VSn2 (P6422), uniaxially strained by +3.6% along [0001], zero transverse strain by DFT (PBE) -> computed energy gap 0.00 eV
MgHfSi (P63/mmc) by r2SCAN+rVV10 -> computed energy gap 0.00 eV
MgCd4Zn3O8 (Pm), uniaxially strained by +2.4% along [001] by DFT-LDA -> computed energy gap 0.19 eV
beta-GaN by DFT-LDA -> computed energy gap 1.56 eV [experimental value: band gap = 3.27 eV (zincblende, direct)]
GeSi4 (R3m), (0001) plane strained biaxially by +0.75% by DFT (PBEsol) -> computed energy gap 0.40 eV [experimental value: Si0.8Ge0.2 (alloy, amorphous): optical gap = 1.62 eV (film, hydrogenated (a-Si1-xGex:H), glow discharge)]
MgZnSn4O10 (Amm2) by HSE06@PBE -> computed energy gap 3.14 eV
HfZrO4 (P4/mmm) by PBE0 -> computed energy gap 5.74 eV
BaSrHfTiO6 (F-43m), (001) plane strained biaxially by -0.75% by GW (G0W0 from PBE) -> computed energy gap 4.05 eV
Ca2PbH6 (P-3m1) by LAK (remark: doubtful: so small a gap may close between the k-points) -> computed energy gap 0.06 eV
Hf2SSe2Te (P3m1), P3m1 order with 10% unlike pairs by PBE+D3(BJ) -> computed energy gap 0.00 eV
NaLiTa2O4 (P-3m1) by GW (G0W0 from PBE) -> computed energy gap 2.39 eV
SnGeO4 (Cmmm), (001) biaxial strain, ε∥ = +2%, ε⊥ = 0 by HSE06@PBE -> computed energy gap 1.97 eV
rutile TiO2 (P42/mnm), +2.25% shear deformation between [100] and [001] by PW91 -> computed energy gap 1.83 eV [experimental value: unstrained TiO2 (rutile, P42/mnm): band gap = 3.0 eV (direct)]
gamma-P3N5, (001) plane strained biaxially by +2.4% by PBE0@PBE -> computed energy gap 4.80 eV [experimental value: P3N5 (amorphous): optical gap = 5.1 eV (film, approximate value)]
CsPbBr3 (I4/mcm) by DFT (PBEsol) -> computed energy gap 1.64 eV
1T-PtTe2 by HSEsol -> computed energy gap 0.00 eV [experimental value: PtTe2 (layered 1T, P-3m1): band gap = 0.5 eV (monolayer, scanning tunneling spectroscopy)]
zinc-blende SiGe (F-43m) by GW (G0W0 from PBE) -> computed energy gap 1.04 eV [experimental value: Si0.5Ge0.5 (alloy, amorphous): optical gap = 1.43 eV (film, hydrogenated a-Si,Ge:H, about 50 at.% Ge, magnetron sputtered, Tauc plot)]
SnGeSi2O8 (Cmm2) by HSE06@PBE -> computed energy gap 3.98 eV
SnWS3Se (P3m1), (0001) plane strained biaxially by +2% by HSE03 (remark: doubtful: the gap is so narrow that the bands may be crossed or inverted) -> computed energy gap 0.13 eV
α-AlF3 by HSE06@PBE -> computed energy gap 10.28 eV [experimental value: band gap = 11.0 eV (approximate value)]
TiNbO4 (I-4m2), (001) plane strained biaxially by -1.2% by DFT (PBEsol) -> computed energy gap 0.00 eV
tetragonal PbTiO3 (P4mm), uniaxially strained by -1.2% along [100] by GW (G0W0 from PBE) -> computed energy gap 3.58 eV
orthorhombic tridymite (SiO2) (C2221), uniaxially strained by +4.5% along [010] by HSE06+D3(BJ)-ATM -> computed energy gap 7.22 eV [experimental value: unstrained SiO2 (α-quartz, P3121): band gap = 8.9 eV]
Ag2HfMoF12 (Cmmm), +1% uniaxial strain along [010] by rev-vdW-DF2 (remark: doubtful: the gap is so narrow that the bands may be crossed or inverted) -> computed energy gap 0.05 eV